First-principles data

LiPaO3 (space group R3c) by HSE -> theoretical minimum direct energy gap 5.27 eV
matlockite-type barium bromide fluoride (space group P4/nmm) by HSE -> theoretical minimum direct energy gap 6.10 eV; vs measured: band gap 8.3 eV (excitation spectrum threshold)
Li3LuF6 (space group Cmc21) by HSE -> theoretical minimum direct energy gap 8.79 eV
silver orthothiophosphate (space group Pmn21) by r²SCANh -> theoretical minimum direct energy gap 2.20 eV, density 4.66 g cm⁻³, energy above the convex hull of competing phases -23 meV atom⁻¹; vs measured: optical gap 2.43 eV (at room temperature, by diffuse reflectance)
NbReO6 (space group P21/m) by HSE -> theoretical minimum direct energy gap 3.88 eV
lanthanum copper oxyselenide (space group P4/nmm) by r²SCANh -> theoretical minimum direct energy gap 2.60 eV, density 6.80 g cm⁻³, energy above the convex hull of competing phases -64 meV atom⁻¹; vs measured: band gap 2.8 eV (ZrCuSiAs type)
CsRbS (space group P63/mmc) by HSEsol -> theoretical minimum direct energy gap 2.96 eV, density 4.01 g cm⁻³
K3Mg2PbBi3 (space group P2/c) by HSE -> theoretical minimum direct energy gap 0.69 eV
Gd2PdSe4 (space group I-42d) by r²SCAN -> theoretical minimum direct energy gap 0.15 eV
Sr2BeH6 (space group Fm-3m) by r²SCANh -> theoretical minimum direct energy gap 2.92 eV, density 3.30 g cm⁻³
Cs2NaAlBi2 (space group Ibam) by HSE -> theoretical minimum direct energy gap 1.25 eV
CsLaHgS3 (space group Cmcm) by HSE -> theoretical minimum direct energy gap 2.96 eV